Volume, by material and method

red bronze KMo3O9. Calculations give 13.56 Å³/atom with optB86b-vdW, 12.77 Å³/atom with LDA, 14.3 Å³/atom with HSE06, 13.74 Å³/atom with r2SCAN, 13.66 Å³/atom with rev-vdW-DF2, 14.84 Å³/atom with PBE, 13.86 Å³/atom with PBEsol and 13.49 Å³/atom with vdW-DF3-opt2. Measurements give 13.59 Å³/atom (diffraction).

Cs2Ga6Ge3Te14 (P-3m1). Calculations give 33.94 Å³/atom with r2SCAN+rVV10. Experiment gives 33.63 Å³/atom (293 K, diffraction).

Cs4PbO4 (P21/c). Calculations give 25.88 Å³/atom with r2SCAN+rVV10. Experiment gives 26.64 Å³/atom (diffraction).

EuAl2Si2 (P-3m1). Calculations give 21.49 Å³/atom with PET-OMat-S (machine-learned potential), 21.32 Å³/atom with PBE, 21.45 Å³/atom with r2SCAN and 20.57 Å³/atom with PBEsol. Measurements give 21.98 Å³/atom (293 K, diffraction).

Ni8Zn36Ga5 (P-43m). Calculations give 13.56 Å³/atom with r2SCAN. In the lab it is 14.14 Å³/atom (diffraction).

K2B4O5(OH)4 (Pbcn). Calculations give 10.75 Å³/atom with r2SCAN. Measurements give 10.72 Å³/atom (296 K, diffraction).

C10H4I2O3 (P-1). Calculations give 13.17 Å³/atom with r2SCAN+rVV10. Experiment gives 13.62 Å³/atom (100 K, diffraction).

Sr2GeN2 (P42/mbc). Calculations give 18.65 Å³/atom with r2SCAN. In the lab it is 18.74 Å³/atom (diffraction).